Crystal & Symmetry & System & Method & Remark & Result & lab value \\
\hline
NbTlAlAs2 & P-4m2 & - & DFT-PBE & - & average DOS within approximately ±0.2 eV of the Fermi level 0.517 states/eV per atom & - \\
rhombohedral sodium metaphosphate & No. 167 & biaxially strained by -1.5% in the (0001) plane & DFT (r2SCAN) & - & calculated minimum direct band gap 4.569 eV & - \\
monoclinic Ti2WHfO8 & No. 8 & uniaxial strain ε = +4.5% along [010] & DFT-PBEsol & - & volume 13.0 Å³/atom & - \\
rutile-type vanadium(II) fluoride & - & (001) in-plane biaxial strain of +1%, no out-of-plane cell relaxation & MACE-MPA-0 (machine-learned potential) & - & strain energy per atom 1.033 meV/atom; avg. in-plane stress (+ = tension) 1.246 GPa & - \\
tetragonal TiZr2HfSe8 & No. 111 & - & MACE-MPA-0 (machine-learned potential) & - & wavenumber of the lowest-lying optical phonon at the Brillouin zone centre (negative if imaginary) 50.15 cm^-1 & - \\
rock-salt TiC & Fm-3m & - & DFT-PBE & - & B0 252 GPa & bulk modulus 240.1 GPa \\
wurtzite magnesium telluride & No. 186 & biaxially strained by -2.4% in the (0001) plane & DFT-PBEsol & - & volume 32.5 Å³/atom & unstrained MgTe (P63mc): volume 33.00 Å³/atom (diffraction) \\
monoclinic Ta2ScLuSe8 & No. 8 & biaxially strained by +1.5% in the (010) plane & DFT-PBE & - & strain energy per atom 2.596 meV/atom; avg. in-plane stress (+ = tension) 1.009 GPa & - \\
PbSe & Cmcm & - & HSE06@PBE & doubtful: the k-points may have missed a band edge, or a crossing of bands & calculated bandgap 1.16 eV & PbSe (Fm-3m): band gap 0.28 eV (direct) \\
monoclinic AlGa2InO6 & No. 8 & biaxially strained by +0.75% in the (010) plane & HSE06@PBE & - & calculated bandgap 3.51 eV & - \\
rhombohedral Ru4Ge3Sn & No. 146 & (0001) in-plane biaxial strain of +2.4%, no out-of-plane cell relaxation & DFT-PBE & - & strain energy per atom 20.21 meV/atom; avg. in-plane stress (+ = tension) 8.190 GPa & - \\
trigonal GeBiSb3Te7 & No. 156 & - & DFT (LDA) & without LO-TO splitting & highest-frequency Γ mode without LO–TO splitting 170 cm^-1 & - \\